Simulation summary

When Ba11Fe6O8(AsO3)2(AsO4)6 in No. 5 is calculated with r2SCAN, the volume is 17 Å³/atom.
We ran r2SCAN on Zr3FeB4 in No. 47 (no spin) and found that its density is 6.57 g/cm³, its cohesive energy is 6.55 eV/atom and its states at Fermi level is 0.335 per eV per atom.
When NiRuCl6 in No. 146 is calculated with r²SCAN+U+rVV10, the largest atomic moment is 1.64 μB, the magnetisation is 0.00 T and the lead of parallel spins over the best other order is -20 meV per magnetic atom.
When SrCuSF in P4/nmm is calculated with HSE06, the calculated band gap is 2.9 eV. In the lab, SrCuSF (P4/nmm) shows a band gap of 3.1 eV.
When BiGaTiS5 in No. 99 is calculated with r²SCAN+rVV10, the density is 4.02 g/cm³, the energy above competing phases is 288 meV/atom, the cohesive energy is 3.91 eV/atom and the states at Fermi level is 0.09 per eV per atom.
When NbSeF2 in No. 65 is calculated with r2SCAN, the volume is 15 Å³/atom.
We ran r2SCAN on a Hf2TaFe8Al(112) slab in No. 115 and found that its surface energy is 2.6 J/m2.
We ran r2SCAN on ThCo2 in No. 131 and found that its largest atomic moment is 1.64 μB, its magnetisation is 0.00 T, its size of the spin polarisation at Fermi level is 0.00 % and its lead of parallel spins over the best other order is -8.5 meV per magnetic atom.
When MgTe in P4/nmm is calculated with the RPA on a second structure type (on r²SCAN's orbitals), the relative energy of the rock-salt form by the RPA is -59 meV per atom.
We ran r2SCAN on Y2Ge in No. 62 and found that its magnetic moment is 0.6 μB/atom.
When Ru3O5(OH) in No. 31 is calculated with r2SCAN, the bulk modulus is 219 GPa.
When Mn2Fe5GaN8 in Cm is calculated with r2SCAN, the bulk modulus is 167 GPa.
We ran AMSET (on r²SCAN's bands) on CuGa2PS2 in No. 119 (light: 638, lifetime: 1, gap: HSE06, bands: semilocal) and found that its mobility of electrons in the cell is 658.2 cm²/(V s) and its mobility of holes in the cell is 74.2 cm²/(V s).
We ran r²SCAN+rVV10 on Y2C3Sb in No. 2 and found that its density is 5.15 g/cm³, its energy above competing phases is 83 meV/atom, its cohesive energy is 6.37 eV/atom and its states at Fermi level is 0.23 per eV per atom.
We ran r2SCAN on Cu3Ti2TaO8 in No. 5 and found that its formation energy is -2.2 eV/atom.
We ran r2SCAN on WRuIr2Pt in No. 11 and found that its density is 19.82 g/cm³, its energy above competing phases is 26 meV/atom, its cohesive energy is 7.12 eV/atom and its states at Fermi level is 0.64 per eV per atom.